DFT results

SCAN+rVV10 run on MoSi2-type AlAu2 finished: N(E) within ~0.2 eV of EF = 0.224 states/eV per atom, average Fermi velocity = 11.93 10⁵ m/s
r2SCAN+rVV10 run on In5NAs4 (R3m, no. 160) finished: cell volume per atom = 25.4 Å³/atom
RS-DDH run on Li2ZrI6 (R-3, no. 148) finished: computed energy gap = 3.18 eV
DFT-r2SCAN run on AgMgSbO4 (I-4) (remark: doubtful) finished: mh* (harmonic average over directions) = 4.856 mₑ
PET-OMAD-S (machine-learned potential) run on Zn3STe2 (P-3m1, no. 164) finished: Hill-averaged shear modulus GH = 29.14 GPa, E_VRH = 76.89 GPa, C11 = 103.2 GPa, C12 = 52.52 GPa, C13 = 53.31 GPa, C33 = 114.4 GPa
DFT-HSE06 run on Al3N2P (I-4m2, no. 119) (remark: without LO-TO splitting) finished: highest-frequency Γ mode without LO–TO splitting = 680 cm⁻¹
DFT-r2SCAN run on K2ZrF6 (P-31m) finished: average electron effective mass = 2.36 mₑ
DFT-r2SCAN run on CsNbCl6 (R-3), at 2 GPa finished: frequency of the lowest Γ-point optical mode (negative values denote imaginary frequencies) = 61.51 cm⁻¹
vdW-DF2 run on Sb4Se4TeS (P2/m) finished: cell volume per atom = 31.5 Å³/atom
DFT-r2SCAN run on Y4SiSeS2 (P2/m, no. 10) finished: bulk resistivity at room temperature = 22.4 μΩ cm
HSEsol run on Hf2ZrIr6Pt3 (C2/m, no. 12) finished: computed energy gap = 0.00 eV
rev-vdW-DF2 run on AlB2N3 (Cm), at 12 GPa finished: cell volume per atom = 8.2 Å³/atom
DFT-r2SCAN run on pyrite PtN2, under uniaxial strain of -1.5% in the [001] direction finished: energy relative to the unstrained structure = 5.108 meV/atom, uniaxial stress (tension positive) = -11.91 GPa
DFT-HSE06 run on BeCd2S3 (Cmc2_1, no. 36) finished: computed energy gap = 3.12 eV
DFT-HSE06 run on Ta3Mo2Co (P4/mmm, no. 123) finished: E_form = -0.07 eV per atom
DFT-r2SCAN run on Y2ScCu (P4mm, no. 99) finished: N(E) within ~0.2 eV of EF = 1.331 states/eV per atom, average Fermi velocity = 2.364 10⁵ m/s, direction-averaged Drude plasma frequency = 3.319 eV, in-plane Drude plasma frequency = 3.764 eV, bare c-axis plasma frequency ωp,c = 2.170 eV, (ρλ)_avg over directions = 12.57 10⁻¹⁶ Ω m²
DFT-r2SCAN run on half-Heusler TiIrSb (F-43m, no. 216) finished: B0 = 173 GPa
AFQMC run on CaZnSe2 (R-3m) finished: cohesive energy (E_coh) = 3.484 eV per atom
r2SCAN+D3(BJ) run on Mg2TiSe4 (Fd-3m, no. 227), pressure: 1.5 GPa finished: cell volume per atom = 22.6 Å³/atom
BLYP run on hcp Sr (P6_3/mmc, no. 194) (remark: doubtful: the pseudopotential, basis or grid may have caused an error) finished: energy relative to fcc = -0.96 meV/atom
DFT-r2SCAN run on Lu4CS2 (Cmmm) finished: E_form = -1.48 eV per atom
DFT-HSE06 run on Hg5MgS4Te2 (P3m1, no. 156) finished: computed energy gap = 0.00 eV
DFT-HSE06 run on K2YO6I (Fm-3m, no. 225), (001) in-plane biaxial strain of +2% (remark: without LO-TO splitting) finished: highest-frequency Γ mode without LO–TO splitting = 790 cm⁻¹
vdW-DF3-opt2 run on TeS2 (R-3m, no. 166), (0001) in-plane biaxial strain of -2% (remark: without LO-TO splitting) finished: highest-frequency Γ mode without LO–TO splitting = 311 cm⁻¹
rSCAN run on PbSn4Te5 (R-3m) (remark: doubtful: it includes the strain energy of another functional's geometry) finished: E_form = -0.30 eV per atom
evGW0@r2SCAN run on Rb2TlI3 (Immm, no. 71), +1.5% (001) biaxial strain, out-of-plane dimension fixed finished: computed energy gap = 5.74 eV
AM05 run on Ba2IrZnN (P4/mmm, no. 123) finished: N(E) within ~0.2 eV of EF = 0.444 states/eV per atom
r2SCAN+SOC run on LaLiAuAg (R3m, no. 160) finished: E_form = -0.41 eV per atom
r2SCAN+rVV10 run on LiAu2Sn (Fm-3m, no. 225) finished: E_form = -0.34 eV per atom
DFT-r2SCAN run on Ta5VCN2 (P3m1) finished: phonon-limited basal-plane resistivity at 300 K = 39.99 μΩ cm, 300 K lattice-scattering resistivity along c = 46.58 μΩ cm, electron-phonon coupling constant λ = 0.671, electron mean free path λ (300 K) = 3.309 nm
rev-vdW-DF2 run on K2NiF4-type Ca2SiO4, (100) in-plane biaxial strain of +2% (remark: without LO-TO splitting) finished: highest-frequency Γ mode without LO–TO splitting = 782 cm⁻¹
DFT-r2SCAN run on LaNbO4 (I4_1/a, no. 88), (001) in-plane biaxial strain of +1.6% finished: cell volume per atom = 14.4 Å³/atom; vs experiment: unstrained LaNbO4 (C2/c): volume 13.95 Å³/atom (diffraction)